AuCu3-type Ga3Sc, fixed ScAl3 cell by SevenNet-l3i5 (machine-learned potential) => bulk modulus 69 GPa
gamma-CuTi, +1.6% uniaxial strain parallel to [100] by GGA-PBE => calculated band gap 0.0 eV
Zn2MgO3 (space group Cm), +2.4% [100] uniaxial strain, lateral dimensions fixed by GGA-PBE (remark: doubtful: the differences between the cells may be largely numerical noise or rounding) => mean electron effective mass 0.23 m_e
ScAuO3 (space group C2/c) by GGA-PBEsol => formation energy -1.8 eV/atom
delafossite CuScO2 (space group R-3m), at 6 GPa by GGA-PBE => volume 13 Å³/atom; vs lab value: CuScO2 (R-3m) at ambient pressure: volume 12.75 Å³/atom (diffraction)
TlAlBi2 (space group P4/mmm) by GGA-PBEsol (remark: doubtful: the k-mesh, or the interpolation on it, may be too coarse) => density of states within about 0.2 eV of the Fermi level 0.445 states/eV per atom, mean Fermi velocity 6.556 10⁵ m/s
TiNb3N4 (space group P-6m2), (0001)-plane biaxial strain: -1% by GGA-PBE => strain normal to the (0001) plane 0.323 %
TiTa2NbC4 (space group R3m), +1% biaxial strain in the (0001) plane by PET-MAD-S 1.6 (machine-learned potential) => volume 11 Å³/atom
Ru6MoNb (space group P-6m2) by PW91 => calculated band gap 0.0 eV
Al3TaLaBa3O12 (space group Amm2) by vdW-DF-C09 => volume 12 Å³/atom
Nb2Ta2ZrN5 (space group R3m) by r2SCAN meta-GGA => formation energy -1.2 eV/atom
VTiGe2 (space group Pmm2) by PET-OMat-S (machine-learned potential) => volume 15 Å³/atom
AlPtRhFe (space group Pmmm) by MACE-MPA-0 (machine-learned potential) => formation energy -0.6 eV/atom
ZnMnNa2As2 (space group P-4m2), fixed Na2MnZnSb2 cell by GGA-PBE => mean distance to the nearest neighbour 2.872 Å, mean distance from the As site to its 4 nearest neighbours 2.657 Å
ReMo2NbS8 (space group P-6m2) by rVV10 (remark: doubtful: it includes the strain energy of another functional's geometry) => formation energy -0.8 eV/atom
YTaO4 (space group P-4m2), at 2 GPa by GGA-PBEsol => volume 11 Å³/atom; vs lab value: YTaO4 (P2/c) at ambient pressure: volume 12.22 Å³/atom (diffraction)